DFT results

Measurements on ZnSiP2 (I-42d) find a bulk modulus of 97.5 GPa (powder). chalcopyrite ZnSiP2 (space group I-42d) was studied in r²SCAN, where its bulk modulus B_0 equals 94 GPa.
Experiment gives HfZn2 (Fd-3m) a = 7.32 Å (diffraction). C15 HfZn2 (space group Fd-3m) was studied in MS2, where its cell length a equals 7.212 Å.
In the lab, CuF2 (P21/c) shows a formation enthalpy of -549.2 kJ/mol, or -1.897 eV/atom (298 K). Within r2SCAN+U, monoclinic CuF2 (space group P21/c) is found to have a ΔH_f of -1.88 eV/atom.
In experiments on BPO4 (I-4), the electronic permittivity is 2.7 (tetragonal I-4, single crystal, in the basal plane, 300 K, FTIR reflectivity). cristobalite-type boron phosphate (space group I-4) (geometry optimized with r2SCAN) was studied in r2SCAN with independent particles and r2SCAN's gap, where its ion-clamped dielectric constant equals 2.61.
When CsMnBr3 (P63/mmc) is measured, the volume is 32.76 Å³/atom (diffraction). Within vdW-DF-cx, cesium manganese tribromide (space group P63/mmc) is found to have an atomic volume of 31.3 Å^3/atom.
Within PBE+U, inverse spinel CuFe2O4 (space group Imma) is found to have a cell length a of 5.863 Å, a unit cell dimension b of 5.808 Å and a unit-cell parameter c of 9.012 Å.
Experiment gives KPb2Cl5 (P21/c) a band gap of 4.79 eV (monoclinic). potassium lead chloride (space group P21/c) was studied in r²SCAN (remark: it relaxed far from the starting structure), where its calculated energy band gap equals 4.10 eV.
tetragonal barium tungstate (geometry optimized with r2SCAN) was studied in HSE06, where its calculated direct band gap equals 6.38 eV.
Measurements on KAg2PS4 (I-42m) find a = 6.647, c = 8.169 Å (diffraction). KAg2PS4 (space group I-42m) was studied in r2SCAN+D4, where its cell length a equals 6.624 Å and its unit-cell parameter c equals 8.101 Å.
Within PBE+D3, half-Heusler BiPdGd is found to have a bulk modulus B_0 of 84 GPa.
RhCeAs (space group Pnma) was studied in PBE0, where its magnetic moment equals 0.04 μB/atom.
antifluorite rubidium sulphide was studied in revPBE+D3, where its calculated energy band gap equals 2.27 eV.
When Sn2Ta2O7 (Fd-3m) is measured, a = 10.57 Å (sukulaite). Within LDA, Sn2Ta2O7 (space group Fd-3m) is found to have a cell length a of 10.512 Å.
Measurements on TlSe (I4/mcm) find a volume of 28.02 Å³/atom (diffraction). tetragonal thallium monoselenide (space group I4/mcm) was studied in rVV10, where its atomic volume equals 29.9 Å^3/atom.
When CaCO3 (R-3c) is measured, the volume is 12.23 Å³/atom (298 K, diffraction). Within vdW-DF-cx, calcite calcium carbonate is found to have an atomic volume of 12.2 Å^3/atom.
Experiment gives CrH (P63/mmc) a = 2.727 Å (hcp). Within HSE06, hexagonal chromium monohydride is found to have a cell length a of 2.924 Å and a unit-cell parameter c of 4.746 Å.
Experimentally, NiTa2O6 (P42/mnm) has a static permittivity of 25 (ceramic, at microwave frequency). trirutile-type nickel tantalate was studied in PBE+D3, where its ε(0) equals 32.4.
Within PBEsol, Pd (space group Fm-3m) is found to have a m_spin(Pd) of 0.00 μB.
Experimentally, NiAl (Pm-3m) has a bulk modulus of 158 GPa. B2 nickel monoaluminide (space group Pm-3m) was studied in PBE, where its bulk modulus B_0 equals 161 GPa.
In experiments on Bi2WO6 (Pca21), a = 5.42 Å (russellite, on the paper's own axes). Bi2WO6 (space group Pca21) was studied in rev-vdW-DF2, where its cell length a equals 5.475 Å, its unit cell dimension b equals 16.571 Å and its unit-cell parameter c equals 5.471 Å.
Experimentally, GeS2 (phase not stated) has a cohesive energy of 3.63 eV per atom (heats of formation). low-temperature germanium(IV) sulfide (space group Fdd2) (using the r2SCAN-rVV10 relaxed structure) was studied in diffusion Monte Carlo, where its cohesive energy E_coh equals 3.68 eV/atom.
Within r2SCAN0, mohite (dicopper tin trisulfide) is found to have a calculated energy band gap of 1.70 eV.
In the lab, Fe2B (I4/mcm) shows a volume of 9.24 Å³/atom (diffraction). tetragonal diiron boride was studied in HSE06+D3, where its atomic volume equals 9.1 Å^3/atom.
ytterbium orthophosphate (space group I41/amd) was studied in vdW-DF-cx, where its magnetic moment equals 0.17 μB/atom.
Within optB86b-vdW, Zn2In2S5 (space group R3m) is found to have a ΔH_f of -0.65 eV/atom.
Within vdW-DF2, C14 Cr2Ti is found to have a second-order elastic constant C33 of 263 GPa, a second-order elastic constant C44 of 44.8 GPa and a second-order elastic constant C66 of 73.1 GPa.
Within revPBE, α-quartz-type gallium orthoarsenate is found to have a calculated direct band gap of 3.23 eV.
Measurements on La2S3 (Pnma) find a volume of 25.78 Å³/atom (diffraction). lanthanum sesquisulfide (space group Pnma) was studied in r²SCAN, where its atomic volume equals 25.3 Å^3/atom.
Within PBE+D3, monoclinic lanthanum vanadate (remark: the highest polar mode's) is found to have a zone-center TO phonon frequency of 862 1/cm.
Within HSE06+D3, barium gadolinium niobate (space group I4/m) is found to have a m_spin(Gd) of 6.85 μB.
Experimentally, Cd2GeO4 (Pnma) has a band gap of 3.15 eV (indirect). Within HISS, olivine-type Cd2GeO4 (space group Pnma) (on the r2SCAN structure) is found to have a calculated energy band gap of 3.76 eV.
Experimentally, GaCd2AgS4 (Pmn21) has an optical gap of 2.15 eV (orthorhombic, 300 K). Within evGW0, wurtz-stannite GaCd2AgS4 (geometry optimized with r2SCAN) is found to have a calculated energy band gap of 2.58 eV.